Calculated properties

* L12 FePd3 in Pm-3m, no. 221: revPBE net moment 1.08 μB per atom [expt.: saturation moment per atom 1.09 μB (experimental moment per formula unit)]
* BaIrO3 in Pm-3m: r2SCAN+rVV10 spin moment of Ir 0.25 μB
* phenakite (Be2SiO4): r²SCAN volume 8.8 Å³ per atom [expt.: volume 8.82 Å³/atom (diffraction)]
* B1 PbTe: RPBE (remark: of the electrons alone, at long wavelengths) refractive index 4.89, birefringence 0.000 [expt.: refractive index 5.5 (at 10600 nm, 298 K)]
* spinel ZnGa2O4: r²SCAN (remark: the highest polar mode's) TO phonon at Γ 558 cm⁻¹
* spinel MnV2O4: PBE0 lattice constant a 8.510 Å [expt.: a = 8.522 Å (cubic spinel, 298 K)]
* IrSe2 in Pnma: rVV10 lattice constant a 21.509 Å, lattice constant b 3.836 Å, lattice constant c 6.088 Å [expt.: a = 20.94, b = 3.74, c = 5.93 Å (diffraction, on the paper's own axes)]
* δ-WC, geometry: r2SCAN: RPA energy of formation -0.23 eV per atom [expt.: formation enthalpy -38.1 kJ/mol (hexagonal, 298 K, error above 10%)]
* Ag7AsS6 in P213, on the r2SCAN structure: r2SCAN0 calculated least direct gap 2.35 eV
* C15 GdFe2: r2SCANh net moment 1.08 μB per atom [expt.: saturation moment per atom 1.2 μB (C15 Laves (MgCu2 type))]
* tetragonal spinel LiZnNbO4: HSE06 lattice constant a 6.078 Å, lattice constant c 8.384 Å [expt.: a = 6.082, c = 8.382 Å (293 K, diffraction)]
* Yb2CdS4 in Fd-3m: revTPSS volume 24.9 Å³ per atom [expt.: volume 24.24 Å³/atom (diffraction)]
* CsYHgSe3 in Cmcm, no. 63: r2SCAN0 lattice constant a 4.263 Å, lattice constant b 16.101 Å, lattice constant c 11.096 Å [expt.: a = 4.223, b = 15.839, c = 10.997 Å (153 K, diffraction, on the paper's own axes)]
* B1 MgS: PET-OMat, harmonic, on a structure that the potential relaxed and DFT didn't TO phonon at Γ 231 cm⁻¹ [expt.: zone-centre TO phonon 237 cm⁻¹ (NaCl type)]
* Bi3(TeO6)(BO3) in P63, no. 173: r²SCAN lattice constant a 8.798 Å, lattice constant c 5.870 Å [expt.: a = 8.751, c = 5.898 Å (293 K, diffraction)]
* Eu2ZnGe2OS6 in P-421m, no. 113: r2SCAN+D4 spin moment of Eu 6.80 μB